Calculated properties

W7GeSi4 (P4/nmm, No. 129)
functional: r²SCAN, from the Fermi surface
average Drude plasma frequency: 2.68 eV

Sr2VMoO6 (P4/mmm, No. 123)
functional: r²SCAN
average volume per atom: 12 Å³ per atom

KNaSi2 (I41/acd)
functional: HSE
computed band-gap energy: 1.5 eV

ternary skutterudite Ge3Ir2Se3
functional: r²SCAN
mass density: 8.73 g/cm³
energy above the convex hull of competing phases: -84 meV per atom
cohesion energy: 4.71 eV atom⁻¹
experimental value: IrGe1.5Se1.5 (alloy, skutterudite-type): density = 8.89 g/cm³ (298 K, X-ray diffraction)

Li2BeSiS4 (P-42c, No. 112), temperature: 300
functional: Boltzmann equation in r²SCAN
average lattice thermal conductivity at 300 K from the Boltzmann transport equation with r2SCAN: 15.49 W m⁻¹ K⁻¹
κ_lat along the lowest-conductivity axis (T = 300 K, BTE, r²SCAN): 15.39 W m⁻¹ K⁻¹
lattice thermal conductivity anisotropy ratio κ_max/κ_min at 300 K (BTE, r2SCAN): 1.02
average relative linewidth ⟨Γ/ω⟩ at 300 K from the r2SCAN phonon Boltzmann equation: 0.87 %
fractional contribution of intermode tunnelling to κph at T = 300 K from the phonon Boltzmann equation in r2SCAN: 1.54 %

BeTiO3 (beryllium titanate) (R-3, No. 148)
functional: r²SCANh
ΔHf: -3.0 eV atom⁻¹

CaZrTa2O2N4(001) surface (P1, No. 1)
functional: r²SCAN
surface formation energy: 1.6 J/m²

Cs2RbAg2GaS4 (P21/c)
functional: HSE
computed smallest direct gap: 3.18 eV

CuFeO2 (cuprous ferrite) (I-4m2, No. 119)
functional: r²SCAN+U with independent particles and r²SCAN+U's gap
ion-clamped dielectric constant within the independent-particle approximation (IPA): 5.82
α(589 nm): 3.92 per μm
maximum theoretical power conversion efficiency (PCE) of a solar absorber layer 30 nm thick: 10.3 %

tetragonal LLF, temperature: 300
functional: HSE
largest eigenvalue of the κl tensor at 300 K (HSE06 + BTE): 5.45 W m⁻¹ K⁻¹
mean phonon thermal conductivity κph at 300 K for isotopically pure material (Boltzmann transport, HSE06): 4.80 W m⁻¹ K⁻¹
four-phonon scattering fraction for heat-carrying phonons at 300 K (BTE, HSE06): 6.0 %
cutoff MFP giving half of the total lattice thermal conductivity at 300 K by the BTE with the HSE06 hybrid functional: 34.5 nm
300 K lattice thermal conductivity (LTC) along a from the Peierls–Boltzmann equation using HSE06: 4.45 W m⁻¹ K⁻¹
HSE06 phonon thermal conductivity in the b direction at 300 K from Boltzmann transport theory: 4.45 W m⁻¹ K⁻¹
experimental value: thermal conductivity = 5 W/(m K) (in the basal plane, 300 K)

NaBa3Ca3 (I4mm, No. 107)
functional: r²SCAN
mass density: 2.50 g/cm³
energy above the convex hull of competing phases: 27 meV per atom
cohesion energy: 1.91 eV atom⁻¹
density of states at the Fermi energy: 0.74 per eV per atom

Rb3Ag (P21/m)
functional: r²SCAN
mass density: 2.28 g/cm³
energy above the convex hull of competing phases: 43 meV per atom
cohesion energy: 1.24 eV atom⁻¹
density of states at the Fermi energy: 0.54 per eV per atom

WMn2B4 (Immm)
functional: r²SCAN
ΔHf: -0.4 eV atom⁻¹

Ba3Hf4Ta4O21 (Cmcm, No. 63)
functional: r²SCAN
magnetic moment per atom: 0.0 μ_B/atom

ZrGeO4 (zirconium germanate) (Cmmm, No. 65)
functional: HSE
average volume per atom: 11 Å³ per atom
experimental value: ZrGeO4 (I41/a): volume = 10.41 Å³/atom (diffraction)

Cu2HgTiTe4 (P-42m, No. 111), temperature: 900, bands: hse06, carriers: electrons, doping: 19
functional: AMSET without the carriers' screening of phonons (r²SCAN's bands fitted to HSE06's, with spin-orbit coupling)
AMSET thermopower at n = 10¹⁹ cm⁻³ and T = 900 K: -367 μV K⁻¹
AMSET-calculated power factor (PF) at 900 K, maximised over electron concentration: 10.8 μW/(cm K²)
AMSET-calculated best-axis power factor (PF) at 900 K, maximized over electron concentration: 14.3 μW/(cm K²)
n-type power factor anisotropy at 900 K (AMSET, best-axis peak over worst-axis value at the same doping): 3.7
peak n-type ZT at 900 K with an assumed lattice thermal conductivity: 0.66

LiLaAlSbO6 (P312, No. 149)
functional: r²SCAN
average volume per atom: 12 Å³ per atom

LiCu2Si (Fm-3m, No. 225)
functional: r²SCAN
G-modulus: 64 GPa
elastic modulus (E): 162 GPa

NaLaFe6Pt2Sb24(3-1-24) surface (R-3, No. 148), NM calculation
functional: r²SCAN
surface formation energy: 1.0 J/m²

NaBi3S5 (C2/c, No. 15)
functional: r²SCAN+rVV10
ΔHf: -0.6 eV atom⁻¹

zincblende beryllium telluride(110) surface
functional: r²SCAN
ionization energy: 5.5 eV

RbMo2O4 (P1, No. 1), temperature: 900, bands: hse06, carriers: electrons, doping: 19
functional: perturbation theory (r²SCAN)
high-frequency dielectric constant used as input to AMSET: 9.5

MgB2O4 (magnesium metaborate) (I-4, No. 82)
functional: r²SCAN
average volume per atom: 8 Å³ per atom

SrLa2Se2S2 (Pnma, No. 62)
functional: Meep, on r²SCAN with the gap of HSE06
wire-grid polarisation extinction ratio for 248 nm light: 34.2 dB
wire-grid transmission for the passed polarisation at 248 nm: 44 %

MgNb2O4 (Pnnm)
functional: r²SCAN
remark: without LO-TO splitting
highest Γ-point phonon frequency: 725 1/cm

TiNb2Te6 (C2/m, No. 12)
functional: vdW-DF-cx
ΔHf: -0.5 eV atom⁻¹

Ba3Bi2O (Pbam), (130) surface
functional: r²SCAN+rVV10
remark: may be polar
surface formation energy: 0.6 J/m²

Al2C (R-3m, No. 166)
functional: r²SCAN
K0: 130 GPa

Ra2PbTiO6 (P4mm, No. 99)
functional: r²SCAN, without spin-orbit coupling, over all directions
effective mass of electrons: 0.44 m_e

LiGaO2 (lithium gallate) (I-42d, No. 122), temperature: 300
functional: Boltzmann equation in PET-MAD, on a structure that the potential relaxed and DFT didn't
MLIP-BTE ⟨κ_lat⟩ at 300 K: 21.11 W m⁻¹ K⁻¹
MLIP-BTE lattice thermal conductivity κL in the best-conducting direction at 300 K: 26.28 W m⁻¹ K⁻¹
smallest eigenvalue of κ_lat (ML potential, phonon BTE, T = 300 K): 18.52 W m⁻¹ K⁻¹
max/min LTC anisotropy at 300 K (MLIP-BTE): 1.42
average isotopically pure lattice thermal conductivity at 300 K (BTE, machine-learning potential): 21.61 W m⁻¹ K⁻¹
mean ratio of phonon linewidth to phonon frequency at 300 K from the Boltzmann equation with MLIP force constants: 0.90 %
experimental value: LiGaO2 (Pna21): thermal conductivity = 17 W/(m K) (single crystal, 295 K, 3-omega)

YPd (Cmcm, No. 63)
functional: G0W0@r²SCAN
inelastic lifetime τ of 2 eV electrons in the G0W0 approximation: 5.0 fs
G0W0 electron inelastic mean free path at 2 eV: 1.8 nm
G0W0 electron inelastic mean free path at 5 eV: 0.5 nm
inelastic lifetime τ of 2 eV holes in the G0W0 approximation: 6.6 fs
hot-hole inelastic mean free path λh at 2 eV from one-shot GW: 2.3 nm

Ba2HfS4 (I4/mmm, No. 139)
functional: r²SCAN
r2SCAN high-frequency relative permittivity: 6.15